Sb4S3Se3 [Pmc2_1], atomically thin sheet, 2-layer slab by PBE+D3(BJ) (remark: doubtful) => EA 4.2 eV
(111)-oriented Si-I surface, H-terminated 18.9 Å slab by DFT (r2SCAN) => EA 3.8 eV
(10-10)-oriented 2H-GaCuO2 surface [P6_3/mmc], slab thickness = 10.5 Å by DFT (PBE) => EA 4.5 eV
MoO3-II, atomically thin sheet, 2-layer slab by WC => EA 6.8 eV [measured: MoO3 (Pnma): electron affinity = 6.4 eV]
silver chloride AgCl, (110)-oriented film, ~10 Å thick, outermost Ag replaced by Au by vdW-DF-cx => EA 5.6 eV
(100)-oriented Cd3F2Br4 surface [I4/mmm], slab thickness = 4.0 Å by DFT (LDA) => EA 4.7 eV
magnesium telluride MgTe, (110)-oriented film, ~12 Å thick, outermost Te replaced by S by DFT (PBEsol) => EA 3.8 eV
InGaAsP [P3m1], (11-20) surface, 6.2 Å film by DFT (PBE) => EA 4.3 eV
Al4Ga2TeSe5, atomically thin sheet by hybrid DFT (HSE06) (remark: doubtful) => EA 3.7 eV
(001)-oriented NaCl-type CaSe surface, slab thickness = 8.8 Å by DFT (PBEsol) => EA 2.7 eV [measured: CaSe (Fm-3m): electron affinity = 2.32 eV (temperature dependence of conductivity and thermionic emission)]
indium sulfide In2S3 [R-3c], (0001) slab, slab thickness = 8.7 Å by HSE06@PBE => EA 4.7 eV
SnSiO4 [P-421m], (100) surface, 4.5 Å film by DFT (r2SCAN) => EA 5.0 eV
stishovite (SiO2) [P4_2/mnm], (100) slab, slab thickness = 16.9 Å by revPBE+D3(BJ) => EA 3.7 eV [measured: SiO2 (amorphous): electron affinity = 0.9 eV (298 K)]
MgCdZnO3 [Cm], (010) surface, 10.0 Å film by DFT (PBEsol) => EA 4.4 eV
cerussite (PbCO3) [Pnma], (010) slab, slab thickness = 7.7 Å by HSE06@PBE => EA 2.8 eV
tetragonal YOCl [P4/nmm], (100) surface, 3.9 Å film by PBE0@PBE => EA 1.5 eV
MoSTe [P-3m1], sheet, 2 layers by PBE+D3(BJ) => EA 5.0 eV
GdScO3 [Pnma], (001) surface, 10.9 Å film by DFT (PBEsol) => EA 2.7 eV
(10-10)-oriented w-AlN surface, slab thickness = 8.1 Å by HSE06@PBE => EA 2.8 eV [measured: AlN (wurtzite, P63mc): electron affinity = 1.9 eV (298 K)]
hexagonal La2O2S [P-3m1], (11-20) surface, 4.1 Å film by DFT (PBE) => EA 1.8 eV
(110)-oriented GeSiO4 surface [I4_1md], slab thickness = 4.3 Å by PBEsol+D3(BJ) => EA 5.4 eV
BiSbSeTe2 [R3m], atomically thin sheet, 3-layer slab by PBE+D3(BJ) (remark: doubtful) => EA 4.6 eV
(010)-oriented Ge5Si surface [Imm2], H-terminated 6.0 Å slab by DFT (PBEsol) => EA 3.4 eV
gallium selenide GaSe [P-6m2], atomically thin sheet, 4-layer slab by PBE+D3(BJ) => EA 4.1 eV [measured: GaSe (phase not stated): electron affinity = 3.35 eV]
(100)-oriented Mg2SnSiN4 surface [I-4], slab thickness = 9.5 Å by DFT (PBE) => EA 5.3 eV
SnSi2 [Imm2], (010) surface, 12.3 Å film, hydrogen-capped by BLYP => EA 3.6 eV
SnSSe [P-3m1], atomically thin sheet, 3-layer slab by DFT (LDA) (remark: doubtful) => EA 5.6 eV
Si2CO2, sheet by DFT (PBEsol) => EA 4.5 eV
(010)-oriented In2GaP2As surface [Imm2], slab thickness = 12.3 Å by HSE06@PBE => EA 3.8 eV
(100)-oriented beta-Ga2O3 surface [C2/m], slab thickness = 5.9 Å by DFT (LDA) => EA 5.0 eV [measured: electron affinity = 4 eV (single crystal, (100) face, photoemission spectroscopy)]
(111)-oriented cubic K2PtBr6 surface [Fm-3m], slab thickness = 18.3 Å by HSE06@PBE => EA 4.8 eV
GeTe [Ibam], atomically thin sheet, 2-layer slab by HSE06@PBE (remark: doubtful: the step to a band edge, which was taken from another method's bands, may not hold here) => EA 4.4 eV [measured: GeTe (R3m): electron affinity = 4.2 eV (2e+20 carriers per cm³, from Al-Al2O3-GeTe junction, tunnelling)]